DFT results

W$_{2}$P (P4/nmm), spin-restricted; GGA-PBE; density: 14.84 g/cm³; cohesive energy: 6.90 eV atom⁻¹; DOS at the Fermi level: 0.45 per eV per atom
VTlI$_{3}$ (P6$_{3}$/mmc); GGA-PBE; max. atomic moment: 2.48 μB; μ$_{0M}$: 0.00 T; FM stabilisation energy against the most favourable competing order: -106 meV per magnetic atom
Ca2PbI6 (P42/m); r2SCAN meta-GGA; volume per atom: 60.5 Å^3/atom
mercury titanate (R-3); r2SCAN meta-GGA; net magnetization: 0.00 μB/atom
Co$_{2}$BaKO$_{6}$ (Pmc2$_{1}$); r2SCAN meta-GGA; density: 4.30 g/cm³; decomposition energy (negative if stable): 157 meV per atom; cohesive energy: 4.45 eV atom⁻¹
NiCd$_{2}$O$_{4}$ (Fd-3m); r2SCAN meta-GGA; density: 6.52 g/cm³; decomposition energy (negative if stable): 258 meV per atom; cohesive energy: 3.47 eV atom⁻¹; DOS at the Fermi level: 0.28 per eV per atom
CuYSe$_{2}$ (P3m1); HSE06 hybrid DFT; theoretical direct band gap: 2.53 eV
MoV$_{2}$Ti (F-43m); GGA-PBE; max. atomic moment: 0.88 μB; μ$_{0M}$: 0.00 T; modulus of the electron spin polarization P(E$_{F}$): 0.0 %; FM stabilisation energy against the most favourable competing order: -11 meV per magnetic atom
AgBa2TeO6 (I4/m); GGA-PBE; max. atomic moment: 0.33 μB; μ$_{0M}$: 0.07 T; modulus of the electron spin polarization P(E$_{F}$): 24 %; FM stabilisation energy against the most favourable competing order: 2 meV per magnetic atom
W$_{2}$Mn$_{3}$Sr$_{3}$O$_{12}$ (C2); r2SCAN meta-GGA; volume per atom: 12.4 Å^3/atom
ZnLiSbO$_{3}$ (P-1); r2SCAN+U; net magnetization: 0.00 μB/atom
AuYbSrAs (F-43m); GGA-PBE; volume per atom: 25.7 Å^3/atom
PbCaSr (F-43m); r2SCAN meta-GGA; enthalpy of formation: -0.69 eV atom⁻¹
V$_{2}$CuNaO$_{6}$ (Immm); r2SCAN meta-GGA; net magnetization: 0.00 μB/atom
CuBiSCl$_{2}$ (Cmcm); HSE06 hybrid DFT; theoretical bandgap: 1.63 eV [lab value: band gap 1.44 eV (polycrystal, optical transmission)]
Os$_{2}$USi$_{2}$ (I4/mmm); PBE, from the elastic constants; longitudinal sound velocity v$_{l}$ (polycrystalline average): 4.79 km/s; S-wave velocity V$_{S}$ of the polycrystalline aggregate: 2.56 km/s; elastic Debye temperature: 332 K
Mo$_{3}$Fe$_{3}$Li$_{2}$O$_{8}$ (C2/m); r2SCAN+U; theoretical direct band gap: 0.78 eV
CrWOF4 (P-1); r2SCAN+U; volume per atom: 12.1 Å^3/atom
InBeCuS$_{3}$ (Cc); r2SCAN meta-GGA; theoretical bandgap: 1.19 eV
ZrULi$_{4}$N$_{4}$ (P2/m); r2SCAN meta-GGA; net magnetization: 0.00 μB/atom
ZrSc$_{2}$As$_{2}$Se$_{2}$ (P6$_{3}$/mmc); r2SCAN+rVV10; volume per atom: 24.1 Å^3/atom
ScNbGe (P4/nmm), temperature: 1600; PET-OMat; average linear CTE (300–1600 K, MD with a universal MLIP): 11.3 ×10⁻⁶ K⁻¹; max-to-min spread Δα of the unit-cell axial expansivities between 300 and 1600 K in MD simulations using a universal potential: 4.0 ×10⁻⁶ K⁻¹
ScHS (P-6m2); diffusion Monte Carlo on cohesion (with LDA's fixed nodes, against r2SCAN+rVV10); change in cohesive energy on going from DFT to diffusion QMC: -0.24 eV atom⁻¹; DMC lowering of the cohesive energy: 0.24 eV atom⁻¹
MgYbSi (P-62m); r2SCAN meta-GGA; bulk elastic modulus: 59 GPa